Calculated properties

With r2SCAN, we obtain for rhombohedral Sc$_4$Pd$_3$In (R$\bar{3}$m) a bulk modulus K of 107 GPa.

Calculations on LaBi (P4/mmm) with N12 yield a bulk modulus K of 52 GPa. In the lab, LaBi (rock salt (B1), Fm-3m) shows a bulk modulus of 52 GPa (powder, high-pressure synchrotron XRD).

Calculations on trigonal Re$_2$SSe$_3$ (P3m1) with rev-vdW-DF2 (remark: doubtful: it relaxed to a cell whose proportions differ from the given one's by over 8%) yield a bulk modulus K of 44 GPa.

Calculations on rhombohedral Sr$_2$BiI (R$\bar{3}$m) with LDA yield a bulk modulus K of 28 GPa.

With LDA, we obtain for hcp metallic lithium a bulk modulus K of 16 GPa. Measurements on Li (phase not stated) find a bulk modulus of 11.6 GPa (measurement temperature between 1 and 300 K).

With PET-MAD-S 1.6 (machine-learned potential), we obtain for orthorhombic Au$_4$AgSb (Cmmm) a bulk modulus K of 99 GPa.

With SevenNet-l3i5 (machine-learned potential), we obtain for orthorhombic PtPd (Pmmn) a bulk modulus K of 215 GPa.

Calculations on monoclinic ZrNiSi$_3$ (P2/m) with MACE-MPA-0 (machine-learned potential) yield a bulk modulus K of 141 GPa.

Calculations on tetragonal Mo$_3$Al$_4$ (I4/mmm) (in the Fe$_3$Al$_4$ lattice) with r2SCAN yield a bulk modulus K of 297 GPa.

Calculations on monoclinic SiGe$_5$ (P2$_1$/m) with MACE-MPA-0 (machine-learned potential) yield a bulk modulus K of 76 GPa.

With PBEsol, we obtain for RbInBiH (P3m1) (on the lattice of RbGaBiH) a bulk modulus K of 32 GPa.

With r2SCAN, we obtain for LaCu5 (F-43m) a bulk modulus K of 107 GPa.